Simulation summary

[DFT-LDA] Y3Ir2Pd (space group Cmmm) (remark: doubtful: it includes the strain energy of another functional's geometry): energy of formation = -0.82 eV per atom
[r2SCAN meta-GGA] monoclinic LiScAs2O7 (space group C2): lattice constant a = 6.792 Å, lattice constant b = 8.558 Å, lattice constant c = 4.857 Å [measured: a = 6.79, b = 8.532, c = 4.845 Å (single crystal, 293 K, single-crystal X-ray diffraction, on the paper's own axes)]
[DFT-LDA] L12 VPd3, molybdenum replacing vanadium (Mo_V), 25% Mo doping: net spin moment of the cell = 5.439 μB, largest spin moment on one atom = 1.384 μB
[r²SCAN+D3(BJ)] cubic Sc3MgO (space group Pm-3m): calculated band gap = 0.00 eV